Simulation summary

rVV10 predicts that NbSn4S6Se4 (space group P3m1) has a cell volume per atom of 24 Å3/atom.

DFT-r2SCAN gives SrPdFeAs2 (space group F222) (+1.6% [001] uniaxial strain) a cell volume per atom of 20 Å3/atom.

DFT-PBEsol gives Ce3Pt4Ge2Si2 (space group Immm) (at 3 GPa) a cell volume per atom of 19 Å3/atom.

DFT-r2SCAN gives palmierite-type Ba3Nb2O8 a cell volume per atom of 17 Å3/atom. As measured, it has a volume of 17.29 Å³/atom (diffraction).

r2SCAN+D3(BJ) predicts that Ti2SnPtTe8 (space group P2/m) has a cell volume per atom of 29 Å3/atom.

DFT-HSE06 predicts that CaPdO3 (space group P63/mmc) (at 8 GPa) has a cell volume per atom of 12 Å3/atom.

DFT-PBEsol predicts that TaPtCu2 (space group Pmmn) has a cell volume per atom of 14 Å3/atom.

DFT-PBEsol predicts that Rb2MoWCl12 (space group R-3m) has a cell volume per atom of 27 Å3/atom.

EAM (force field) predicts that Ni3Ag2Cu2 (space group C2/m) has a cell volume per atom of 13 Å3/atom.

DFT-PBEsol gives Ga2AlP3 (space group Cm) (Cm site ordering, fraction of unlike pairs = 50%) a cell volume per atom of 20 Å3/atom.

SG4 predicts that SrLaZn2Si2 (space group P-3m1) has a cell volume per atom of 22 Å3/atom.

DFT-r2SCAN predicts that LaPd2Zn2 (space group I4/mmm) has a cell volume per atom of 19 Å3/atom.

DFT-HSE06 predicts that KTlI2 (space group R-3m) has a cell volume per atom of 45 Å3/atom.

DFT-PBEsol predicts that Pt4NiCu3 (space group P4/mmm) (-1.5% [100] uniaxial strain) has a cell volume per atom of 13 Å3/atom.

DFT-PBEsol gives Au4Ag2Cd3 (space group C2/m) (biaxially strained by -2.4% in the (010) plane) a cell volume per atom of 18 Å3/atom.

MACE-MPA-0 (machine-learned potential) gives Nb3Si2 (space group P4/mbm) (biaxially strained by -1.6% in the (100) plane) a cell volume per atom of 15 Å3/atom.

HSEsol predicts that Co2As (dicobalt arsenide) (space group I4/mmm) has a cell volume per atom of 12 Å3/atom. As measured, Co2As (P-62m) has a volume of 12.40 Å³/atom (diffraction).

optB88-vdW predicts that ScTe (scandium monotelluride) (space group P63/mmc) (biaxially strained by +1.5% in the (10-10) plane) has a cell volume per atom of 26 Å3/atom. As measured, unstrained ScTe (P63/mmc) has a volume of 24.71 Å³/atom (293 K, diffraction).

DFT-r2SCAN gives Ni6BBi2 (space group Fm-3m) (+0.5% [110] uniaxial strain) a cell volume per atom of 13 Å3/atom.

MACE-MPA-0 (machine-learned potential) gives Sn3Si2 (space group R-3m) (biaxially strained by +2% in the (0001) plane) a cell volume per atom of 30 Å3/atom.

DFT-HSE06 gives Zr3Ni4Zn2 (space group C2/m) a cell volume per atom of 15 Å3/atom.

GFN1-xTB (tight binding) gives InGa2Al2P5 (space group C2221) a cell volume per atom of 23 Å3/atom.

DFT-HSE06 gives Pb2CdSnSe4 (space group R3m) a cell volume per atom of 27 Å3/atom.

DFT-HSE06 predicts that NbW7 (space group P4/mmm) has a cell volume per atom of 16 Å3/atom.